{"formula": "orthorhombic tungsten phosphide", "measured": "volume 14.39 Å³/atom (diffraction)", "xc": "HSE06", "V/N [Å³ per atom]": 14.3}
{"formula": "BeO", "sg": "F-43m", "case": "+1.5% biaxial strain in the (001) plane", "measured": "unstrained BeO (P63mc): volume 6.90 Å³/atom (diffraction)", "xc": "WC", "V/N [Å³ per atom]": 7.1}
{"formula": "tetragonal CsRb₂MnO₄", "sg": "I4̄", "xc": "HSE06", "V/N [Å³ per atom]": 23.5}
{"formula": "tetragonal Cs₂Na₂OIBr", "sg": "I4mm", "xc": "PBEsol", "V/N [Å³ per atom]": 31.9}
{"formula": "Ti2PtNiGe2", "sg": "R3m", "case": "-1% uniaxial strain along [0001]", "xc": "PBEsol", "V/N [Å³ per atom]": 15.9}
{"formula": "rhombohedral Nb₂AuC", "sg": "R3̄m", "xc": "SevenNet-0 (machine-learned potential)", "V/N [Å³ per atom]": 15.6}
{"formula": "orthorhombic Cu₉Sn₂Rh", "sg": "Immm", "xc": "PBEsol", "V/N [Å³ per atom]": 13.2}
{"formula": "orthorhombic Ti₂CN", "sg": "Cmc2₁", "xc": "r²SCAN", "V/N [Å³ per atom]": 10.2}
{"formula": "tetragonal IrPdNi₂Ge₂", "sg": "P4mm", "xc": "MS1", "V/N [Å³ per atom]": 13.0}
{"formula": "rhombohedral InAl₄SbAs₄", "sg": "R3m", "case": "+1% biaxial strain in the (11-20) plane", "xc": "HSEsol+SOC", "V/N [Å³ per atom]": 25.0}
{"formula": "Sn3Pb3C4Ge2", "sg": "Cm", "xc": "PET-MAD-S 1.6 (machine-learned potential)", "V/N [Å³ per atom]": 21.0}
{"formula": "rhombohedral LiCO₃", "sg": "R3̄c", "xc": "r²SCAN", "V/N [Å³ per atom]": 9.5}
{"formula": "Ca2CoO3", "sg": "Immm", "measured": "Ca2CoO3 (Cm): volume 19.71 Å³/atom (diffraction)", "xc": "rigid-ion Morse (force field)", "remark": "doubtful: it relaxed to a cell whose proportions differ from the given one's by over 8%", "V/N [Å³ per atom]": 12.8}
{"formula": "tetragonal Ti₃Rh₂Pd", "sg": "P4/mmm", "xc": "PBEsol", "V/N [Å³ per atom]": 14.7}
{"formula": "orthorhombic Pd₅Tl", "sg": "Cmmm", "xc": "HISS", "V/N [Å³ per atom]": 15.9}
{"formula": "rock-salt tantalum carbide", "measured": "volume 11.04 Å³/atom (diffraction)", "xc": "MACE-MPA-0 (machine-learned potential)", "V/N [Å³ per atom]": 11.2}
{"formula": "cubic ScZr₃N", "sg": "Pm3̄m", "xc": "r²SCAN", "V/N [Å³ per atom]": 19.0}
{"formula": "triclinic HfS₂Br₂", "sg": "P1̄", "xc": "r²SCAN+D3(BJ)", "V/N [Å³ per atom]": 26.0}
{"formula": "rhombohedral molybdenum(III) oxide", "sg": "R3̄c", "case": "+0.5% uniaxial strain along [11-20]", "xc": "r²SCAN", "V/N [Å³ per atom]": 10.5}
{"formula": "rhombohedral LaBiAl₂O₆", "sg": "R3", "xc": "PBEsol", "V/N [Å³ per atom]": 10.8}
{"formula": "rhombohedral Cu₂SnCl₆", "sg": "R3", "xc": "HSE06+D3(BJ)", "V/N [Å³ per atom]": 22.5}
{"formula": "tetragonal VPdNi₂Ge₂", "sg": "P4mm", "case": "at 10 GPa", "xc": "LDA", "V/N [Å³ per atom]": 12.3}
{"formula": "monoclinic Ba₄ZnBi₅", "sg": "C2/m", "xc": "HSE06", "V/N [Å³ per atom]": 38.2}
{"formula": "tetragonal Na₃TaSe₄", "sg": "I4̄2m", "xc": "r²SCAN+D3(BJ)-ATM", "V/N [Å³ per atom]": 31.4}
{"formula": "monoclinic HgMg₂S₃", "sg": "Cm", "xc": "PBEsol", "V/N [Å³ per atom]": 23.5}
{"formula": "tetragonal Mg₂ScPb", "sg": "P4/mmm", "xc": "PET-OMAD-S (machine-learned potential)", "V/N [Å³ per atom]": 22.1}
{"formula": "Ge2Si", "sg": "I41/amd", "xc": "LDA", "V/N [Å³ per atom]": 21.4}
{"formula": "cubic LiMoOsIn", "sg": "F4̄3m", "xc": "r²SCAN+SOC", "V/N [Å³ per atom]": 15.2}
{"formula": "triclinic K₂InBiI₄Br₂", "sg": "P1", "xc": "r²SCAN", "V/N [Å³ per atom]": 44.4}
{"formula": "tetragonal SrAg₂GaSi", "sg": "I4mm", "xc": "r²SCAN", "V/N [Å³ per atom]": 21.0}
{"formula": "Rh10SnPb", "sg": "C2/m", "xc": "mBEEF", "V/N [Å³ per atom]": 14.6}
{"formula": "orthorhombic silicon monosulfide", "sg": "Cmc2₁", "case": "+1% biaxial strain in the (010) plane", "xc": "rVV10", "V/N [Å³ per atom]": 22.6}